Simulation summary

BaZnO₂ (barium zinc oxide) in P3₁21
functional: DFT (r2SCAN)
static relative permittivity: 13.6

GeN₄O₂Ti₃ in P1
functional: DFT (PBEsol)
static relative permittivity: 10.8

AlGaN₄Sc₂ in P4/mmm
functional: DFT (PBEsol)
remark: doubtful
static relative permittivity: 92.3

Ag₂SSe₃SiZn in Pmn2₁
functional: DFT (PBEsol)
remark: doubtful
static relative permittivity: 10.4

Al₂Au₂SSe₃ in C2
functional: DFT (r2SCAN)
static relative permittivity: 9.7

CN₄Si₂ in Aea2, +1.5% shear strain between [001] and [100]
functional: DFT (PBEsol)
static relative permittivity: 6.7

BiTaO₄ (bismuth orthotantalate) in C2/c
functional: DFT (PBEsol)
static relative permittivity: 45.3
experimental value: BiTaO4 (phase not stated): static permittivity 43.5 (ceramic, at microwave frequency)

ilmenite-type magnesium metagermanate in R3̄
functional: DFT (r2SCAN)
static relative permittivity: 10.2
experimental value: MgGeO3 (Pbca): static permittivity 6.8 (polycrystal, microwave dielectric measurement)